PBEsol gives Co2 Ge1 Ni2 Si3 in Pm (-2% axial strain in the [001] direction) a cell volume per atom of 12 Å^3/atom.
PET-OMat-S (machine-learned potential) gives Au4 C3 in R-3m (under an applied pressure of 2.5 GPa) a cell volume per atom of 15 Å^3/atom.
PBE gives Cr1 Er4 Ga12 in Im-3m a cell volume per atom of 19 Å^3/atom.
PBE+D3(BJ) predicts that Al4 As3 B4 N4 P1 in P-6m2 (+1.5% equibiaxial strain in (0001)) has a cell volume per atom of 15 Å^3/atom.
rigid-ion Morse (force field) gives Ba1 O6 Sr1 Zr2 in Amm2 (+0.8% equibiaxial strain in (100)) (remark: doubtful) a cell volume per atom of 15 Å^3/atom.
MACE-MPA-0 (machine-learned potential) gives Bi1 Sb1 Sn1 Te4 in I-4m2 a cell volume per atom of 35 Å^3/atom.
PBE+D3(BJ) predicts that O2 Sn1 Zn1 in P4mm (under an applied pressure of 1.5 GPa) has a cell volume per atom of 16 Å^3/atom.
LDA gives Br2 Ge3 I4 in P-3m1 (+1% equibiaxial strain in (0001)) a cell volume per atom of 32 Å^3/atom.
When unstrained AlN (P63mc) is measured, the volume is 10.43 Å³/atom (diffraction). PBE predicts that zinc blende AlN (+2.4% axial strain in the [111] direction) has a cell volume per atom of 11 Å^3/atom.
In experiments on O3 Pb1 Zr1 (Amm2), the volume is 14.36 Å³/atom (diffraction). MACE-MPA-0 (machine-learned potential) predicts that O3 Pb1 Zr1 in Amm2 has a cell volume per atom of 15 Å^3/atom.
MACE-MPA-0 (machine-learned potential) gives Fe1 Ni6 Pt1 in Fm-3m a cell volume per atom of 12 Å^3/atom.
PET-OMat-S (machine-learned potential) predicts that Al1 Ga1 In2 N4 in Cm (-0.75% axial strain in the [100] direction) has a cell volume per atom of 14 Å^3/atom.